Simulation summary

| crystal | symmetry | method | volume [Å³ per atom] | experimental value |
|---|---|---|---|---|
| Pd$_{2}$LaGeSb | P4/nmm, tetragonal | r2SCAN+rVV10 | 20.8 | - |
| Ag$_{11}$Ba$_{3}$ | Immm, orthorhombic | r2SCAN-L | 25.0 | - |
| Mo$_{2}$AgSbO$_{8}$ | C2/m, monoclinic | r2SCAN+rVV10 | 13.0 | - |
| MgCr2O4 | Fd-3m | r2SCAN meta-GGA | 10.3 | volume = 10.33 Å³/atom (diffraction) |
| Zn$_{2}$PdMg | Fm$\bar{3}$m, cubic | r2SCAN meta-GGA | 14.9 | - |
| Sr2Sc2(B2O5)(BO3)2 | P-1 | r2SCAN meta-GGA | 11.6 | volume = 11.60 Å³/atom (diffraction) |
| Cd$_{2}$CuBSe$_{4}$ | I$\bar{4}$, tetragonal | r2SCAN+rVV10 | 21.9 | - |
| ordered InTe$_{0.5}$Se$_{0.5}$ | P$\bar{6}$m2, hexagonal | r2SCAN meta-GGA | 34.0 | - |
| TiFe7 | Im-3m | r2SCAN meta-GGA | 12.0 | - |
| Pt$_{3}$CaGe | P4mm, tetragonal | r2SCAN meta-GGA | 18.5 | - |
| AlGd$_{3}$O | P4/mbm, tetragonal | r2SCAN meta-GGA | 22.2 | - |
| Rb16Fe15VF48 | Fmmm | r2SCAN+U | 14.6 | - |